Computed values

Q: What does DFT-PBE give for C54 TiSi2 (space group Fddd) (+1.5% uniaxial strain along [100])?
A: The volume is 14 Å³/atom.
When unstrained TiSi2 (Fddd) is measured, the volume is 14.14 Å³/atom (diffraction).

Task: estimate the DFT-PBEsol result for Ti3CN2 (space group No. 164).
Answer: computed band gap 0.0 eV